r²SCAN run on La3YSc4Sb4 (I4mm), +5.4% shear strain between [001] and [100] finished: electronic DOS in a window of about ±0.4 eV centered on the Fermi energy = 0.975 states/eV per atom, energy relative to the unstrained structure = 8.428 meV per atom, shearing stress = 1.750 GPa
r²SCAN run on YAl3N4 (R3m) finished: ε(0) = 11.2
r²SCAN run on GaRh₂Ti (I4/mmm, #139) finished: crystal density = 9.570 g cm⁻³, mean nearest-neighbour distance = 2.644 Å, a-axis length = 4.093 Å, c-axis length = 6.699 Å, average nearest-neighbor distance at the 12-coordinate Ti site = 2.728 Å
GGA-PBEsol run on Ca₃SrBa₂As₆ (R32, #155) finished: highest zone-center phonon frequency of the computed cell = 228.2 1/cm, enthalpy of mixing ΔH_mix from the P-6m2 end members BaCaAs₂ and SrCaAs₂ = 6.077 meV per atom, modulus of rigidity (Hill average) = 25.12 GPa, VRH-averaged elastic modulus E = 63.22 GPa, Poisson's ratio (Voigt–Reuss–Hill average) = 0.259, polycrystalline longitudinal sound velocity = 4.202 km/s
r²SCAN run on Rh₄As₄SO₃ (Cm, #8) finished: electron effective mass m* = 0.70 m0
optPBE-vdW run on In₂MgBa (Fm-3m, #225) finished: calculated bandgap = 0.00 eV
MACE-MPA-0+D3(BJ) (machine-learned potential) run on LuLaO₃ (Pmn2₁, #31) finished: highest zone-center phonon frequency of the computed cell = 576.2 1/cm, enthalpy of mixing ΔH_mix from the Pnma end members La₂O₃ and Lu₂O₃ = 72.35 meV per atom
r²SCAN run on Ag₂MgSiSe₄ (Pmn2₁, #31) finished: mean atomic volume = 25.1 Å^3/atom
r2SCAN+D3(BJ) run on ScRbGeBr₆ (P312, #149) (remark: doubtful) finished: electron effective mass m* = 6.91 m0
GAM run on NiAs-type SnIr finished: mean atomic volume = 20.3 Å^3/atom [experiment: volume = 19.05 Å³/atom (diffraction)]
BEEF-vdW run on ZnPb₂O₂Cl₂ (C2/m, #12) finished: mh* (harmonic average over directions) = 1.259 m0, modulus of rigidity (Hill average) = 14.78 GPa, VRH-averaged elastic modulus E = 37.46 GPa, Poisson's ratio (Voigt–Reuss–Hill average) = 0.268
GGA-PBEsol run on VSb₂ (I4/mcm, #140), -3% (110) biaxial strain, out-of-plane dimension fixed (remark: without LO-TO splitting) finished: highest phonon wavenumber at q = 0 (without LO–TO splitting) = 286 1/cm
HSE03 run on ScTi2Nb3Mo3Ga3 (Cmm2) finished: electronic DOS in a window of about ±0.4 eV centered on the Fermi energy = 0.438 states/eV per atom, enthalpy of mixing ΔH_mix from the P4mm end members TiNbMoGa and ScNbMoGa = 8.636 meV per atom
HSE06 run on InAl2N3 (P3m1), +2% uniaxial strain along [0001] finished: calculated bandgap = 2.11 eV
GGA-PBEsol run on AlIrLa (P-62m, #189) finished: mean atomic volume = 20.3 Å^3/atom
r²SCAN run on Pb₂Cu₂ScCa (P-3m1, #164), biaxially strained by +0.5% in the (0001) plane finished: strain perpendicular to the (0001) plane = -0.656 %
rMS-RPBEl run on Al₂In₃NAs₄ (Imm2, #44), lattice fixed to that of In₃Al₂NP₄ finished: electronic DOS in a window of about ±0.2 eV centered on the Fermi energy = 0.019 states/eV per atom
MS1 run on Al₈NP₇ (P-4m2, #115), at a pressure of 1.5 GPa finished: calculated bandgap = 1.42 eV
PET-MAD-S 1.6+D3(BJ) (machine-learned potential) run on Ga₃BAs₄ (P-4m2, #115) (remark: without LO-TO splitting) finished: highest phonon wavenumber at q = 0 (without LO–TO splitting) = 581 1/cm
r²SCAN run on Zn₂PdCa₂ (Immm, #71) finished: a-axis length = 4.631 Å, unit-cell edge length b = 5.031 Å, c-axis length = 9.354 Å, crystal density = 4.836 g cm⁻³, mean nearest-neighbour distance = 2.759 Å
r²SCAN run on fcc Cu, uniaxially strained by +2% along [110], zero transverse strain finished: electron-phonon mass enhancement parameter λ = 0.133, mean free path of electrons at 300 K = 38.47 nm [experiment: unstrained Cu (Fm-3m): electron–phonon coupling constant = 0.08 (femtosecond pump-probe reflectivity)]
r²SCAN run on AlGa₂ZnCa (I-4m2, #119), biaxially strained by +3% in the (001) plane finished: calculated bandgap = 0.00 eV
PET-MAD-S 1.6 (machine-learned potential) run on HfO2 (P42/nmc), +5.4% shear strain between [001] and [110] finished: energy relative to the unstrained structure = 1.916 meV per atom, shearing stress = 1.080 GPa
r²SCAN run on Sn₃ZnMg₂O₆ (Fmm2, #42) finished: electron effective mass m* = 0.30 m0
r2SCAN+rVV10 run on ordered CdIn₁.₅Al₀.₅O₄ (R-3m, #166) finished: ΔEf = -1.97 eV atom⁻¹
TASK run on PtYLiSi (F-43m, #216) finished: mh* (harmonic average over directions) = 0.229 m0
HSE06 run on Al₃B₂As₅ (R3m, #160) finished: softest optical mode frequency at q = 0 (negative if unstable) = 55.65 1/cm
rMS-RPBEl run on AlTi₂ (P6₃/mmc, #194) finished: ΔEf = -0.31 eV atom⁻¹
GGA-PBEsol run on BSi₂As (I-42d, #122), biaxially strained by -1.5% in the (001) plane (remark: without LO-TO splitting) finished: highest phonon wavenumber at q = 0 (without LO–TO splitting) = 765 1/cm
r²SCAN run on Cs2MgCl4 (I4/mmm) finished: a-axis length = 5.102 Å, c-axis length = 16.96 Å, crystal density = 3.248 g cm⁻³, mean nearest-neighbour distance = 2.809 Å, mean nearest-neighbour (NN) separation for chlorine = 2.526 Å
r2SCAN+D3(BJ)-ATM run on ordered In₀.₂Al₀.₈Sb₀.₂As₀.₈ (Imm2, #44) finished: calculated minimum vertical band gap = 1.347 eV
GGA-PBEsol run on ZnAuPdSc (F-43m, #216) finished: single-crystal elastic constant C44 = 50.85 GPa, ħω_p (directional average) = 6.228 eV, orientationally averaged ρλ figure of merit = 9.381 10⁻¹⁶ Ω m², Poisson's ratio (Voigt–Reuss–Hill average) = 0.406